First-principles data

Q: What does DFT (PBEsol) give for Ba3La (P-6m2)?
A: The ρ is 4.652 g cm⁻³, the average nearest-neighbour interatomic distance is 3.947 Å, the length of lattice vector a is 4.120 Å, the c-axis length is 13.38 Å and the mean La-site bond distance (CN = 12) is 4.005 Å.

Q: What does DFT (PBEsol) give for GaN4PZn2 (I-4)?
A: The static dielectric constant is 10.3.

Task: estimate the r2SCAN meta-GGA result for CsGd3Na2S6 (C2/m).
Answer: harmonic average of the effective mass of holes over crystal directions 0.545 m_e, Voigt–Reuss–Hill shear modulus 24.10 GPa, isotropic Young's modulus in the Voigt–Reuss–Hill (VRH) scheme 61.15 GPa, maximum spin magnetic moment on a single atom 6.996 Bohr magnetons, Poisson's ratio (Hill) 0.269 and polycrystalline P-wave velocity 4.153 km s⁻¹

Q: What does r2SCAN meta-GGA give for AgBiOSe (P4/nmm) (+3% (110) biaxial strain)?
A: The lowest zone-center optical phonon frequency (negative if imaginary) is -39.65 cm^-1.

Task: estimate the r2SCAN+rVV10 result for CuNi3 (Fmmm).
Answer: total magnetic moment per atom 0.48 μB per atom

Q: What does DFT (PBEsol) give for BKS4Si (I-4)?
A: The average volume per atom is 22.0 Å³ per atom.

Q: What does DFT (PBEsol) give for ordered Hg0.5Cd0.5C2N2S2 (I-4) (ε = +3% along [100], all other strain components zero)?
A: The static dielectric constant is 5.7.

Q: What does DFT (PBEsol) give for Hg6S3Se2Te (P31m)?
A: The average volume per atom is 27.9 Å³ per atom.

Q: What does HSE06 hybrid DFT give for Au2CuGa3Sn3Zr3 (P-1)?
A: The calculated band gap E_g is 0.00 eV.

Task: estimate the SevenNet-l3i5 (machine-learned potential) result for Co2FeSb (I4/mmm) (remark: without LO-TO splitting).
Answer: top zone-centre optical mode 190 cm^-1

Task: estimate the rev-vdW-DF2 result for K4Se3S (P3m1).
Answer: calculated band gap E_g 0.90 eV

As measured, unstrained Ba3Lu4O9 (R3) has a band gap of 5.64 eV (powder, diffuse reflectance).
Q: What does HSE06 hybrid DFT give for Ba3Lu4O9 (R3) (shear strain of +0.75% between the [1-100] and [0001] directions)?
A: The calculated band gap E_g is 5.00 eV.

Q: What does TPSS give for Nb3Rh (Fm-3m) (remark: doubtful: it includes the strain energy of another functional's geometry)?
A: The ΔE (vs. Pm-3n phase) is 54.44 meV/atom.

Q: What does r2SCAN+D3(BJ) give for C3Ta2TiV (R3m)?
A: The density of states within about 0.2 eV of the Fermi energy is 0.616 states/eV per atom.

Task: estimate the DFT (PBEsol) result for CdS3Se3Zn5 (P3m1).
Answer: heat of formation -0.70 eV/atom

When unstrained TeZn (zinc blende, F-43m) is measured, the highest zone-centre phonon is 177 cm⁻¹ (single crystal, 300 K, off-resonance Raman).
Q: What does DFT (PBEsol) give for zinc-blende TeZn (uniaxial strain ∥ [111]: -0.8%) (remark: without LO-TO splitting)?
A: The top zone-centre optical mode is 185 cm^-1.

Q: What does PET-OMAD-S (machine-learned potential) give for CdCl6RhTl (P312) (-0.5% (10-10) biaxial strain)?
A: The lowest zone-center optical phonon frequency (negative if imaginary) is 22.34 cm^-1.

Task: estimate the DFT-LDA result for AuRbSeTe2 (C2/c).
Answer: calculated band gap E_g 0.55 eV

Q: What does HSE06 hybrid DFT give for AlIn2N5Y2 (R-3m) (shear strain of +4.5% between the [0001] and [11-20] directions)?
A: The calculated band gap E_g is 2.39 eV.

Q: What does HSE06 hybrid DFT give for W3Te (Pm-3n)?
A: The density of states within about 0.2 eV of the Fermi energy is 0.489 states/eV per atom.

Q: What does HSE06 hybrid DFT give for B3GaInP5 (Cm) (cell parameters taken from InGaB3As5)?
A: The calculated minimum direct band gap is 1.395 eV.

Q: What does DFT-LDA give for Ba2PbS3 (P-3m1)?
A: The harmonic average of the effective mass of holes over crystal directions is 0.467 m_e.

Q: What does r2SCAN meta-GGA give for NiAs-type ScTe (uniaxial strain ∥ [11-20]: +3%)?
A: The density of states within about 0.2 eV of the Fermi energy is 0.792 states/eV per atom.

Q: What does r2SCAN meta-GGA give for B2O3S3SrZr (P1)?
A: The ρ is 3.433 g cm⁻³, the average nearest-neighbour interatomic distance is 1.706 Å, the length of lattice vector a is 5.517 Å, the unit-cell parameter b is 5.565 Å, the c-axis length is 6.986 Å and the mean Sr-site bond distance (CN = 6) is 2.857 Å.

Q: What does PET-MAD-S 1.6 (machine-learned potential) give for H6HfK2 (P-62m) (remark: without LO-TO splitting)?
A: The top zone-centre optical mode is 1331 cm^-1.

Q: What does AM05 give for N2TiWZr2 (Amm2)?
A: The calculated band gap E_g is 0.00 eV.

Q: What does revTPSS give for Si2TaTi2 (P4/mbm)?
A: The average volume per atom is 14.9 Å³ per atom.

Q: What does r2SCAN meta-GGA give for ordered InSb0.25P0.75 (Pm-3m)?
A: The average volume per atom is 22.8 Å³ per atom.

Task: estimate the r2SCAN+D3(BJ) result for ordered In0.5Ga0.5S (R3m) (uniaxial strain ∥ [0001]: +1%).
Answer: mean ε_trans -0.077 %

Task: estimate the SevenNet-0+D3(BJ) (machine-learned potential) result for SrNiTeO6 (P312) (+3.6% biaxial strain in the (0001) plane, other dimensions held).
Answer: strain energy 24.76 meV/atom and mean in-plane stress (negative in compression) 7.054 GPa

Task: estimate the HSE06 hybrid DFT result for ordered MgSe0.5S0.5 (P-4m2) (superlattice with 1/1 periodicity).
Answer: calculated band gap E_g 3.86 eV

Experiment gives unstrained BaF2 (fluorite, Fm-3m) a smallest direct gap of 11.0 eV (single crystal, Γ15-Γ1 interband transition, above exciton peak, reflection spectra).
Task: estimate the GW (G₀W₀@r2SCAN) result for cubic BaF2 (Fm-3m) (+1.6% biaxial strain in the (110) plane, other dimensions held).
Answer: calculated minimum direct band gap 9.806 eV